{"formula": "TlNa2As", "sg": "P21/m", "case": "(010) surface, film 6.8 angstroms in thickness", "xc": "r2SCAN", "E_surf [J/m2]": 0.39}
{"formula": "ZnAuNi2", "case": "(100) film, around 8 Å in thickness, indices relative to the ordered structure's axes, outermost Au exchanged for Cu", "xc": "PBEsol", "average nearest-neighbor distance [angstrom]": 2.493, "thickness t measured between outermost atomic centres [angstrom]": 6.321, "substituent–host nearest-neighbor distance in the film [angstrom]": 2.468}
{"formula": "BiMgO3", "sg": "R3", "case": "beryllium substitutional on magnesium (site 1 of 2), on 1 of 8 sublattice sites", "xc": "PBEsol", "remark": "doubtful", "calculated maximum gap around the Fermi energy [eV]": 0.913}
{"formula": "Nb7Rh", "sg": "R-3m", "case": "neutral Nb vacancy (site 2 of 3), 32-atom cell", "xc": "HSE06", "DOS near EF (about ±0.4 eV) [states/eV per atom]": 0.707}
{"formula": "ε-Ti2N", "case": "hafnium substitutional on titanium, 12.5% Hf doping", "xc": "r2SCAN", "DOS near EF (about ±0.4 eV) [states/eV per atom]": 0.461}
{"formula": "GaFeMn6N2", "sg": "Fm-3m", "xc": "r2SCAN", "lattice parameter along the a axis [angstrom]": 7.865}
{"formula": "ordered InP0.4As0.6", "sg": "I-4m2", "xc": "HSE06", "calculated minimum direct band gap [eV]": 0.713, "observed": "InP0.4As0.6 (alloy, F-43m): band gap 0.79 eV (film, 77 K, photoluminescence)"}
{"formula": "AlPtW3Mo2Ti", "sg": "P1", "xc": "r2SCAN", "DOS near EF (about ±0.4 eV) [states/eV per atom]": 0.854, "Hill shear modulus [GPa]": 110.2, "isotropic Young's modulus in the Voigt–Reuss–Hill (VRH) scheme [GPa]": 288.6, "ΔE_mix vs. Pmm2 TiMo5PtAl and Pmm2 TiW5PtAl [meV atom⁻¹]": 3.003, "ν (Hill average)": 0.310, "longitudinal wave speed cL in a polycrystal [km/s]": 5.425}
{"formula": "Al8Ir2Ti", "sg": "Immm", "case": "gold substitutional on iridium, on 1 of 6 sublattice sites", "xc": "r2SCAN+SOC", "DOS near EF (about ±0.4 eV) [states/eV per atom]": 0.234}
{"formula": "Hf2Sb", "sg": "I4/mmm", "case": "(001) surface, film 4.7 angstroms in thickness", "xc": "HLE17", "E_vac − EF [eV]": 3.84}
{"formula": "Cu2BaP4", "sg": "Fddd", "xc": "GAM", "DOS near EF (about ±0.4 eV) [states/eV per atom]": 0.141}
{"formula": "Pt2IrY3Mg3", "sg": "P-62m", "xc": "r2SCAN", "lattice parameter along the a axis [angstrom]": 7.317, "lattice constant c [angstrom]": 4.083, "D_calc [g/cm³]": 8.087, "average nearest-neighbor distance [angstrom]": 2.820, "minimum atomic pair distance r_min [angstrom]": 2.704}
{"formula": "Sn3Au3Ca", "sg": "P21/m", "xc": "PBEsol", "remark": "without LO-TO splitting", "maximum zone-center phonon frequency (no LO-TO splitting) [cm^-1]": 175}
{"formula": "ordered ZnGa1.5Al0.5In", "sg": "C2/m", "xc": "PBEsol", "lattice parameter along the a axis [angstrom]": 6.010, "cell length b [angstrom]": 16.43, "lattice constant c [angstrom]": 4.249, "D_calc [g/cm³]": 6.665, "average nearest-neighbor distance [angstrom]": 2.916, "mean nearest-neighbour (NN) distance of aluminum for a coordination number of 12 [angstrom]": 3.005}
{"formula": "IrBa", "sg": "P63/mmc", "case": "(11-20) surface, film 7.9 angstroms in thickness", "xc": "HSE06", "remark": "doubtful", "E_vac − EF [eV]": 2.59}
{"formula": "SrZnBiH", "sg": "P3m1", "case": "neutral H vacancy, 36-atom cell, from the pure elements", "xc": "WC", "remark": "doubtful: it includes the strain energy of another functional's geometry", "formation enthalpy [eV]": 0.72}
{"formula": "ZnAg5Mg", "sg": "P4/mmm", "case": "neutral silver vacancy (12-fold site), periodic cell with 28 atoms", "xc": "mBEEF", "DOS near EF (about ±0.4 eV) [states/eV per atom]": 0.308}
{"formula": "Zn2MgS2Se", "sg": "Imm2", "case": "(100) surface, film 11.7 angstroms in thickness", "xc": "LDA", "ionization potential [eV]": 6.14}
{"formula": "Ga2In4P5As", "sg": "Pm", "xc": "GW (G0W0@r2SCAN)", "calculated maximum gap around the Fermi energy [eV]": 1.328, "calculated ε(lowest unoccupied) − ε(highest occupied) [eV]": 1.328}
{"formula": "tetradymite-type Sb2SeTe2", "case": "gallium substitutional on antimony, on 1 of 14 sublattice sites", "xc": "PBEsol+D3", "remark": "doubtful: it includes the strain energy of another functional's geometry", "energy of substitution [eV]": -0.20}
{"formula": "NbZrTe4", "sg": "C2/m", "case": "sheet, 1 ML", "xc": "LDA", "remark": "doubtful: it includes the strain energy of another functional's geometry", "ΔEf [eV/atom]": -0.54}
{"formula": "antifluorite Mg2Ge", "case": "antimony substitutional on magnesium, on 1 of 32 sublattice sites", "xc": "r2SCAN", "energy of substitution [eV]": 2.46}
{"formula": "LiKS", "sg": "P63/mmc", "case": "(11-20) surface, film 10.4 angstroms in thickness", "xc": "HSE06", "ionization potential [eV]": 4.88}
{"formula": "Sn2GaY6", "sg": "P-62m", "case": "(10-10) surface, film 7.1 angstroms in thickness", "xc": "r2SCAN+SOC", "E_vac − EF [eV]": 3.08}